DFT (PBEsol) run on Ba₂YHfO₆ [Fm3̄m, cubic], neutral Ba monovacancy, 40-atom cell finished: N(E) within ~0.4 eV of E_F = 0.914 states/eV per atom
optB88-vdW run on Y₈P₃Te₄Se [R3̄m, rhombohedral], Zr substituting for Y (next to 3 P and 3 Te), 1 in 16 finished: N(E) within ~0.4 eV of E_F = 0.387 states/eV per atom
r²SCAN+SOC run on Zr₁₅C₁₀N₂O₃ [Cm, monoclinic], close pair finished: N(E) within ~0.4 eV of E_F = 0.280 states/eV per atom
DFT (r2SCAN) run on VW₄O₁₂ [I4/mmm, tetragonal], neutral native vanadium interstitial, 34-atom cell finished: N(E) within ~0.4 eV of E_F = 0.313 states/eV per atom, spin polarization near E_F = 27.98 %, total magnetic moment per cell = 8.289 Bohr magnetons, maximum local spin moment = 2.360 Bohr magnetons
BEEF-vdW run on CoNi₃GeSi₃ [Pmm2, orthorhombic], Au substituting for Ni (10-fold site), 1 in 12 finished: N(E) within ~0.4 eV of E_F = 0.236 states/eV per atom
hybrid DFT (HSE06) run on La₈As₃Se₅ [R3̄m, rhombohedral], neutral Se monovacancy (site 1 of 3), 32-atom cell finished: N(E) within ~0.4 eV of E_F = 0.397 states/eV per atom
hybrid DFT (HSE06) run on MgHfPd₂ [Cmmm, orthorhombic] finished: N(E) within ~0.4 eV of E_F = 0.440 states/eV per atom
hybrid DFT (HSE06) run on Sc₄CN [P2/m, monoclinic] finished: N(E) within ~0.4 eV of E_F = 0.507 states/eV per atom
PBEsol+U+D3(BJ)-ATM run on SmRh₃C [R3̄m, rhombohedral] finished: N(E) within ~0.4 eV of E_F = 0.655 states/eV per atom, spin polarization near E_F = 57.25 %, maximum local spin moment = 5.042 Bohr magnetons
v2-sregTM run on Mn₃ZnC [Pm3̄m, cubic] finished: N(E) within ~0.4 eV of E_F = 0.666 states/eV per atom, spin polarization near E_F = -30.60 %, maximum local spin moment = 2.379 Bohr magnetons [observed: ordered moment 1.3 μB (powder, for Mn, 295 K, neutron diffraction)]
DFT (r2SCAN) run on Pd₈Au [I4/mmm, tetragonal], neutral Pd monovacancy (next to 2 Au and 10 Pd), 27-atom cell finished: N(E) within ~0.4 eV of E_F = 1.571 states/eV per atom
DFT (PBEsol) run on Y₂Pt₃AuAl₄ [P4̄m2, tetragonal], Pd substituting for Pt (4-fold site), 1 in 12 finished: N(E) within ~0.4 eV of E_F = 0.594 states/eV per atom
r²SCAN+D3(BJ)+SOC run on CaCu2O3 [Pmmn], Ag substituting for Cu, 1 in 16 (remark: doubtful: the cells may differ in a second way, such as a distortion that only some of them made, so their differences needn't come from the stated change) finished: N(E) within ~0.4 eV of E_F = 0.236 states/eV per atom
hybrid DFT (HSE06) run on LaPd₄Al [Cmmm, orthorhombic] finished: N(E) within ~0.4 eV of E_F = 0.281 states/eV per atom
DFT (PBEsol) run on FeCoPd₄Ni₁₀ [C2/m, monoclinic] finished: N(E) within ~0.4 eV of E_F = 1.279 states/eV per atom, spin polarization near E_F = -52.01 %, G_H = 61.89 GPa, Young's modulus (Voigt–Reuss–Hill average) = 169.2 GPa, highest zone-center phonon frequency of the computed cell = 295.1 cm-1, maximum local spin moment = 2.728 Bohr magnetons
DFT (PBEsol) run on Li₂NiIn [F4̄3m, cubic] finished: N(E) within ~0.4 eV of E_F = 0.459 states/eV per atom